Computed values

We ran PBEsol on tetragonal InPd₂Zn (space group P4/mmm) (remark: without LO-TO splitting) and found that its highest Γ-point phonon frequency is 201 cm^-1. We ran r2SCAN on tetragonal GaTi₃ (space group I4/mmm) and found that its electron-phonon resistivity at 300 K is 38.9 μΩ-cm. When monoclinic Ti₄PAsBiSb (space group P2/m) (-3% (001) biaxial strain) is calculated with r2SCAN (remark: without LO-TO splitting), the highest Γ-point phonon frequency is 452 cm^-1. We ran G0W0+BSE on SbInF6 (space group R-3) (on the lattice of SbRhF6) and found that its E_b (lowest direct exciton) is 0.974 eV, its first bright exciton energy E_X is 4.901 eV and its index of refraction n at a wavelength of 589 nm accounting for electron-hole attraction is 1.749. When monoclinic NbCrSr₂O₆ (space group C2/m) (at 2 GPa) is calculated with HSE06 (remark: not the ground state), the d_max from O to its first coordination shell is 1.969 Å and the relative volume change is -1.088 %. We ran MACE-MPA-0+D3(BJ) (machine-learned potential) on trigonal Zr₂N₂S (space group P3̄m1) (uniaxial strain ∥ [0001]: -2.4%) and found that its volume per atom is 14.3 Å³ per atom. Experiment gives unstrained Zr2N2S (P-3m1) a volume of 14.43 Å³/atom (diffraction). When wurtzite InSb (space group P6₃mc) (uniaxial strain ∥ [0001]: -0.75%) is calculated with r2SCAN, the strain-induced change in total energy is 0.489 meV per atom and the uniaxial stress σ (positive in tension) is -0.601 GPa. We ran PBEsol on InCl (space group Cmcm) (+0.75% biaxial strain in the (001) plane) and found that its volume per atom is 27.7 Å³ per atom. Measurements on unstrained InCl (P213) find a volume of 29.56 Å³/atom (diffraction). We ran r2SCAN on HfCuSn (space group F-43m) (on the lattice of HfIrSn) and found that its electron-phonon coupling constant λ is 0.498 and its average distance an electron travels between collisions at 300 K is 4.170 nm. When Li4BrCl3 (space group Amm2) is calculated with PBEsol (remark: doubtful), the m_h* (harmonic average over directions) is 1.539 m₀. We ran HISS on tetragonal NaRb₅O₂Te (space group P4/mmm) and found that its theoretical energy band gap is 2.15 eV. When Al5As2Bi3 (space group R3m) (on the lattice of Al5As2Sb3) is calculated with HSE06, the theoretical energy band gap is 0.57 eV. We ran r2SCAN on monoclinic YLuLi₂Se₄ (space group P2/m) and found that its ε_s is 18.6. We ran PBEsol on rhombohedral AlGaB₂N₄ (space group R3m) (-1% (0001) biaxial strain) and found that its volume per atom is 8.2 Å³ per atom. We ran evGW0@r2SCAN on trigonal Al₅GaSbAs₅ (space group P3m1) (-4.5% biaxial strain in (0001), no Poisson relaxation) and found that its theoretical minimum direct band gap is 1.709 eV. When rhombohedral PbSnBa₂O₆ (space group R3) is calculated with TM, the volume per atom is 16.8 Å³ per atom.